First-principles data

Mg3Cd3S4Se2 (#156) (under biaxial strain of +1.5% in the (0001) plane) was studied in GAM, where its calculated Eg (direct) equals 1.380 eV.

Within HSE06 hybrid DFT, SbF3 (#225) is found to have a calculated Eg (direct) of 5.039 eV.

Within HSE03, InScAl2N4 (#156) (using the InGaAl2N4 cell parameters) is found to have a calculated Eg (direct) of 2.610 eV.

Measurements on PbSe (rocksalt, Fm-3m) find a smallest direct gap of 0.29 eV (300 K). PbSe (#217) was studied in HSEsol, where its calculated Eg (direct) equals 2.738 eV and its median energy of optical excitations equals 5.230 eV.

ZrPt2Se6 (#12) was studied in PBE0, where its calculated Eg (direct) equals 1.792 eV.

C7H9N (#43) was studied in r2SCAN+D4, where its calculated Eg (direct) equals 4.430 eV.

Experimentally, BaHfN2 (P4/nmm) has a smallest direct gap of 2.18 eV (298 K, diffuse reflectance). BaHfN2 (P4/nmm) was studied in HLE17, where its calculated Eg (direct) equals 1.681 eV.

Within HSE06 hybrid DFT, C4H7I2NO2 (Cc) is found to have a calculated Eg (direct) of 3.277 eV.

In the lab, unstrained Hg3Bi2S2Cl8 (C2/m) shows an optical gap of 3.26 eV (at an unstated temperature, by optical measurement). Within HSE06@PBE, Hg3Bi2S2Cl8 (#12) (under biaxial strain of +1.6% in the (100) plane) is found to have a calculated Eg (direct) of 4.061 eV.

HgF (I4/mmm) was studied in GW (G₀W₀@HSE06), where its calculated Eg (direct) equals 4.676 eV.

Within M06-SX, Pb6S5Se (#12) (uniaxial strain ∥ [100]: +1.6%) is found to have a calculated Eg (direct) of 0.936 eV.

CuGaSTe (#9) was studied in DFT (PBEsol), where its calculated Eg (direct) equals 0.546 eV.

K2Au2SeS5 (#5) was studied in HSE06 hybrid DFT, where its calculated Eg (direct) equals 2.882 eV.

Within DD-r2SCANH, Cs2PdMgBr6 (#139) is found to have a calculated Eg (direct) of 2.649 eV and a median energy of optical excitations of 9.542 eV.

Sr3Sb2O8 (#166) (+2% biaxial (0001) strain at constant perpendicular cell length) was studied in PBEsol+D3(BJ), where its calculated Eg (direct) equals 2.607 eV.

H4GeNCl3 (#146) (using the H4SnNCl3 cell parameters) was studied in HSE06 hybrid DFT, where its calculated Eg (direct) equals 3.769 eV.

When C40H42 (P-1) is measured, the optical gap is 2.47 eV (film, optical absorption onset). C40H42 (#2) was studied in HSE06+D3(BJ), where its calculated Eg (direct) equals 2.273 eV.

TeBr (#2) was studied in r2SCAN+SOC, where its calculated Eg (direct) equals 1.044 eV.

Within HSE06 hybrid DFT, Pb2Zn3STe4 (#160) is found to have a calculated Eg (direct) of 1.065 eV.

In the lab, unstrained Cu2CdSiS4 (Pmn21) shows a band gap of 2.52 eV (powder, UV/Vis/NIR diffuse reflectance). wurtzite-stannite Cu2CdSiS4 (under biaxial strain of +0.75% in the (010) plane) was studied in r2SCAN meta-GGA, where its calculated Eg (direct) equals 1.380 eV.

Within DD-r2SCANH, Fr3KBrCl3 (#38) is found to have a calculated Eg (direct) of 7.174 eV and a median energy of optical excitations of 13.60 eV.

SnH2F2 (#15) was studied in HSE06+D3 (remark: doubtful: it relaxed to a cell whose proportions differ from the given one's by over 8%), where its calculated Eg (direct) equals 7.316 eV and its mh* (harmonic average over directions) equals 2.094 mₑ.

Cs2SnF6 (#225) was studied in GW (G₀W₀@HSE06), where its calculated Eg (direct) equals 10.63 eV.

PbHgSSe (#156) was studied in GW (G₀W₀@HSE06), where its calculated Eg (direct) equals 1.559 eV.